Calculated properties

HfAu2Zn [Fm-3m] by hybrid DFT (HSE06) → near-Fermi-level density of states (DOS, window half-width ≈ 0.2 eV) 0.334 states/eV per atom, average vF 8.517 10⁵ m/s
Au3SnSr2Zn4 [P-4m2], substitutional Ba on the Sr site, 12.5% Ba-doped by DFT-PBEsol → near-Fermi-level density of states (DOS, window half-width ≈ 0.4 eV) 0.448 states/eV per atom
MnSe4SnZn [Imma] by HSE12s → maximum site-projected spin moment 4.607 μB
ZnVO3 [P-1], (001) surface, 15.0 Å film by hybrid DFT (HSE06) → surface energy 0.49 J/m^2
sillimanite (Al2O5Si), substitutional S on the O site (next to 1 Si), 1 in every 20 substituted by WC → calculated largest energy gap near the Fermi level 4.173 eV, calculated highest occupied to lowest unoccupied eigenvalue gap 4.173 eV [experimental value: undoped Al2O5Si (Pnma): band gap 9.1 eV (single crystal, XPS valence edge plus core-level electron energy loss onset)]
AlIrLa [Pnma], (010) slab, 6.4 Å slab by hybrid DFT (HSE06) → electron work function 3.17 eV
B2CoCr2 [P4/mbm], (101) slab, 9.1 Å slab by hybrid DFT (HSE06) → magnetic moment 1.20 Bohr magnetons per atom
AlCo3Si5 [C2/c] by hybrid DFT (HSE06) (remark: doubtful: it includes the strain energy of another functional's geometry) → enthalpy of formation -0.30 eV per atom
ScHfMn4 [F-43m], Re substituting for Mn, 1 in 16 by DFT (r2SCAN) (remark: doubtful) → near-Fermi-level density of states (DOS, window half-width ≈ 0.4 eV) 0.736 states/eV per atom, spin polarization ratio near the Fermi energy 0.26 %, total spin moment ms of the cell 13.01 μB, maximum site-projected spin moment 2.280 μB
BaGd2PdO5 [P4/mbm] by HSE03 → maximum site-projected spin moment 6.844 μB
InSr2 [I4/mmm], neutral Sr monovacancy, indium-rich, 27 atoms/cell by AM05 (remark: doubtful: it includes the strain energy of another functional's geometry) → defect formation energy 1.49 eV
Hf2CN [R3m], neutral Hf vacancy (next to 3 C and 1 N), 28-atom cell, from the pure elements by optB86b-vdW (remark: doubtful: it includes the strain energy of another functional's geometry) → defect formation energy 5.75 eV
ordered Ge0.9375Si0.0625 [Cm], neutral Si-on-Ge antisite (site 14 of 15), germanium-rich, 64 atoms/cell by DFT (r2SCAN) (remark: doubtful: the k-mesh, or the interpolation on it, may be too coarse) → defect formation energy -0.21 eV
BaNaO6Ta2 [Cmmm] by r2SCAN+D3(BJ) → near-Fermi-level density of states (DOS, window half-width ≈ 0.4 eV) 0.172 states/eV per atom
TaTe2, sheet by DFT-PBEsol → calculated highest occupied to lowest unoccupied eigenvalue gap 0.000 eV
Rh4NiZn [C2/m], (010) surface, 7.9 Å film by PET-OMat-S (machine-learned potential) → surface energy 2.33 J/m^2